First-principles data

hybrid DFT (HSE06) gives K2LiAsF6 [No. 225] a calculated direct gap Eg^dir of 6.30 eV, a bandgap calculated with spin–orbit coupling (SOC) of 5.85 eV and a calculated spin-orbit-corrected direct band-gap energy of 6.28 eV. r2SCAN+rVV10 shifted to the HSE06 gap predicts that SrHTe [No. 160] has a long-wavelength index of refraction of 2.36, an electronic part of the relative permittivity (εel) of 5.55, a refractive index at 589 nm of 2.52, an optical birefringence (λ → ∞) of 0.060, a Δn(589 nm) of 0.075 and an Abbe's number of 11. r2SCAN + spin-orbit coupling predicts that Cs4Zn2PbGe [Amm2] has a spin splitting ΔEVB of 12 meV, a linear-in-k valence-band spin-splitting parameter of 0.29 eV Å, a spin splitting of the conduction band of 0.00 meV and a CB spin-splitting coefficient α of 0.07 eV Å. r2SCAN+U predicts that the magnesium iron aluminum oxide MgFeAlO4 [No. 91] has a mean net atomic charge of Mg from Bader analysis of 1.75 e, a mean net atomic charge of Fe from Bader analysis of 1.92 e, a mean net atomic charge of Al from Bader analysis of 2.56 e and a mean net atomic charge of O from Bader analysis of -1.56 e. DFT (r2SCAN) gives intermetallic MoPd4Pt5 [No. 123] a modulus of elasticity in shear of 74.7 GPa, a Young's modulus of 203 GPa, a Poisson's coefficient ν of 0.36, a crystallographic density Dx of 16.5 g/cc, a bulk modulus of 236 GPa and a universal anisotropy of 0.48. DFT (r2SCAN) predicts that SrAgScSe3 [P21/m] has a 4d orbital population per Ag atom (occupied states) of 9.8, an Ag 4d-band center vs. VBM (occupied states) of -4.24 eV, a 3d orbital population per Sc atom (occupied states) of 1.6, a 4p orbital population per Se atom (occupied states) of 5.0 and a Se 4p-band center vs. VBM (occupied states) of -2.58 eV. DFT (r2SCAN) gives Sr3Ga4Sn4 [Immm] a volume per atom of 27.9 Å3/atom. DFT (r2SCAN) predicts that MnPtGe [Pnma] has a total magnetic moment per atom of 0.00 μB/atom. When MnPtGe (P-62c) is measured, the saturation moment per atom is 1.1 μB (powder, 1.8 K, SQUID magnetometry).